{"compound": "K1 Li2 O3 P1 S1", "space_group": "Cm", "method": "r2SCAN", "wavenumber of the lowest-lying optical phonon at the Brillouin zone centre (negative if imaginary) [cm^-1]": 87.09, "average ε∞": 2.841, "orientationally averaged refractive index in the long-wavelength limit": 1.686}
{"compound": "2H-SnS₂", "method": "PBE0", "calculated band-gap energy [eV]": 2.87, "expt.": "band gap 2.31 eV"}
{"compound": "S1 Sc2 Se3 Zn1", "space_group": "P1", "method": "PET-OMat-S (machine-learned potential)", "heat of formation [eV atom⁻¹]": -1.24}
{"compound": "Li2 Na1 O3", "space_group": "R32", "method": "r2SCAN+D3(BJ)-ATM", "average ε∞": 2.647, "orientationally averaged refractive index in the long-wavelength limit": 1.627, "optical anisotropy Δn (ne − no)": 0.283}
{"compound": "As1 Cl2 F1", "space_group": "Cm", "system": "P = 3 GPa", "method": "TASK", "calculated band-gap energy [eV]": 3.90}
{"compound": "Mo1 Ta1 V2 W2", "space_group": "Amm2", "method": "HSE06", "atomic volume [Å³/atom]": 15.2}
{"compound": "WNb6Pd", "space_group": "I4/mmm", "method": "PET-MAD-S 1.6 (machine-learned potential)", "GH [GPa]": 48.52, "modulus of elasticity (Hill average) [GPa]": 131.4, "elastic tensor component C11 [GPa]": 230.6, "elastic tensor component C12 [GPa]": 114.5, "elastic tensor component C13 [GPa]": 115.0, "elastic tensor component C33 [GPa]": 206.7}
{"compound": "Ag1 Ge1 Hg1 Na1 S1 Se3", "space_group": "P1", "system": "under biaxial strain of +2% in the (010) plane", "method": "PBEsol", "E(ε) − E(0) [meV per atom]": 1.813, "⟨σ∥⟩ (tension positive) [GPa]": 0.580}
{"compound": "Ag1 Pt3", "space_group": "Cmmm", "method": "PBEsol", "atomic volume [Å³/atom]": 15.3, "expt.": "Ag1 Pt3 (Pm-3m): volume 14.83 Å³/atom (diffraction)"}
{"compound": "S7 Se1 Zn8", "space_group": "P3m1", "method": "PET-MAD-S 1.6 (machine-learned potential)", "atomic volume [Å³/atom]": 20.0}
{"compound": "Ba2 Pt3", "space_group": "P-3m1", "method": "rMS-RPBEl", "heat of formation [eV atom⁻¹]": -0.58}
{"compound": "Al4 Cl4 S3 Se1", "space_group": "P3m1", "method": "rVV10", "remark": "doubtful", "hole effective mass (harmonic mean over directions) [m0]": 1.261}